Computed values

CoMoNi3Si7 (R3m), neutral antisite Mo on the Si sublattice (Mo_Si) (site 7 of 7), periodic cell with 36 atoms / DFT (r2SCAN) / mean density of states in a window of roughly ±0.4 eV centred on E_F: 0.437 states/eV per atom
MoSi3C4 (P3m1), (11-20) surface, 6.2 Å film / DFT (PBE) / γ_surf: 2.2 J/m²
TaNbS4 (P-6m2), P substituting for S (next to 3 Ta), 1 in 16 / PBE+D3(BJ) (remark: doubtful) / mean density of states in a window of roughly ±0.4 eV centred on E_F: 0.645 states/eV per atom
CuAl2-type CrSb2 (I4/mcm), neutral Sb vacancy, 24-atom cell / DFT (PBE) / mean density of states in a window of roughly ±0.4 eV centred on E_F: 0.744 states/eV per atom / degree of spin polarisation around E_F: 14.24 % / total spin magnetic moment of the cell: 18.31 μ_B / maximum local spin moment: 2.510 μ_B
(001) rock-salt ClCs surface (Fm-3m), 13.8-Å-thick slab / r2SCAN+D3(BJ) (remark: doubtful: it includes the strain energy of another functional's geometry) / γ_surf: 0.1 J/m²
NiAg3 (P4/mmm) / DFT (PBEsol) / mean Fermi velocity ⟨v_F⟩: 5.421 10⁵ m/s
Ba2TiSnO6 (P4/mmm) / SevenNet-l3i5 (machine-learned potential) / volume per atom: 14 Å3/atom
WMo2S3Se3 (Cm) / SevenNet-l3i5+D3(BJ) (machine-learned potential) (remark: without LO-TO splitting) / highest Γ-point phonon frequency: 420 1/cm
GeSSe (P3m1) / PBE+D3(BJ) / volume per atom: 21 Å3/atom
B2NP (P3m1), (11-20) surface, 5.8 Å film / DFT (PBE) / valence band maximum below the vacuum level: 5.3 eV
(110) As4OsRu surface (P2/m), 8.0-Å-thick slab / DFT (PBEsol) / electron work function: 4.9 eV
Se5Te (P1), neutral Se vacancy (V_Se) (site 1 of 5), 30-atom cell, Se-rich growth conditions / DFT (LDA) (remark: doubtful: it includes the strain energy of another functional's geometry) / E_f: 1.1 eV
CoPt2Cu (Pmmm) / EAM (force field) / bulk modulus B_0: 215 GPa
ordered Al0.5In0.5N (R3m), neutral native Al interstitial (Al_i), periodic cell with 28 atoms / DFT (PBEsol) / calculated width of the largest electronic gap close to E_F: 0.811 eV / calculated energy gap between occupied and unoccupied states: 0.000 eV; vs expt.: Al0.5In0.5N (alloy, wurtzite, P63mc): optical gap 2.56 eV (film, sputtered on sapphire, degenerate n-type 10^20-10^21 cm-3, Burstein-Moss shifted)
Zn3S2Se (Imm2), (010) surface, 5.8 Å film / HSE06@PBE / calculated minimum direct band gap: 3.112 eV
δ-NW (P-6m2) / DFT (PBEsol) / E_f: -0.3 eV/atom; vs expt.: formation enthalpy -24.5 kJ/mol (δ, WC-type, 298 K)
GaMnNi2, thin (100)-oriented layer, ~8 Å slab cut parallel to the {110} planes of the tetragonal parent structure / DFT (PBEsol) / electron work function: 4.6 eV
(100) ordered Zr0.5Ti0.5O2 surface (P21), 9.9-Å-thick slab / revTPSS / calculated band-gap energy: 2.7 eV; vs expt.: bulk Zr0.5Ti0.5O2 (alloy, Pbcn): band gap 3.65 eV (diffuse reflectance at room temperature)
MoTaW (Fmm2) / EAM (force field) / volume per atom: 16 Å3/atom
MgO3Si (C2/m) / DFT (PBE) / electron band mass: 0.38 m_e
Co2FeSi (Fm-3m) / DFT (PBEsol) (remark: doubtful) / mean density of states in a window of roughly ±0.4 eV centred on E_F: 0.791 states/eV per atom / degree of spin polarisation around E_F: -48.64 %
alpha-GeTe (R3m), (11-20) surface, 10.4 Å film / DFT (r2SCAN) / conduction band minimum below the vacuum level: 4.2 eV; vs expt.: GeTe (R3m): electron affinity 4.2 eV (2e+20 carriers per cm³, from Al-Al2O3-GeTe junction, tunnelling)
ordered In0.25Ga0.75Te0.25Se0.25S0.5 (P3m1) / r2SCAN+D3(BJ)-ATM / volume per atom: 26 Å3/atom
ordered WS0.25Se1.75 (P3m1), W-site Mo (Mo_W) (site 3 of 4), 1/12 substitution / MACE-MPA-0+D3(BJ) (machine-learned potential) / energy of substitution: -0.2 eV